| Formula | Space group | Case | Functional | Remark | Result | observed |
|---|---|---|---|---|---|---|
| Au5Cu | P-62m | - | r²SCAN+SOC | - | near-Fermi-level density of states (DOS, window half-width ≈ 0.2 eV) 0.304 states/eV per atom | - |
| Sr2Zn2Sb2O | P63/mmc | Al substituting for Zn, 1 in 12 | r2SCAN | - | lattice constant a 4.479 Å; c lattice constant 19.49 Å; mean shortest interatomic distance from the doping site 1.756 Å; volume change per atom 0.008 % | - |
| GeSi6C | No. 25 | - | HSE06 | - | near-Fermi-level density of states (DOS, window half-width ≈ 0.4 eV) 0.028 states/eV per atom | - |
| HfMoO4 | I41/amd | - | r²SCAN+D3(BJ)-ATM | - | m_h* (harmonic average over directions) 2.046 m_e; maximum spin magnetic moment on a single atom 1.443 Bohr magnetons | - |
| HfZr4NbN6 | No. 156 | Se substituting for N (SeN) (site 6 of 6), site fraction 1/18 | HSE06 | - | near-Fermi-level density of states (DOS, window half-width ≈ 0.4 eV) 0.272 states/eV per atom | - |
| Hf3SnS8 | P2/m | sheet, 1 layer | HISS | - | electron affinity χ 5.43 eV | - |
| LaCo2Zn5 | - | (010)-oriented film, ~7 Å thick, indexed on the ordered crystal's axes, outermost Zn replaced by Cd | vdW-DF-cx | - | computed energy band gap 0.00 eV | - |
| Zr4TiO5 | No. 12 | - | PBEsol | - | heat of formation -2.62 eV atom⁻¹ | - |
| ilmenite-type CaSnO3 | - | Te substituting for Sn (TeSn), site fraction 1/6 | HSE06 | - | computed widest band gap in the vicinity of the Fermi level 2.659 eV; computed E_gap (HOMO-LUMO) 2.659 eV | undoped CaSnO3 (R-3): band gap 4.4 eV (powder, optical absorption) |
| HfTaSnS6 | No. 156 | neutral S vacancy defect (VS) (site 5 of 6), 36-site supercell | vdW-DF-cx | - | near-Fermi-level density of states (DOS, window half-width ≈ 0.4 eV) 0.188 states/eV per atom | - |
| AgCu5 | Cmmm | (100) surface, 10.9 Å film | HISS | - | vacuum work function 4.36 eV | - |
| Cs2CaCd2S4 | C2/m | (010) surface, 6.3 Å film | LDA | doubtful: the cell's symmetry or starting geometry may have kept it from a lower structure | VBM depth below vacuum 3.81 eV | - |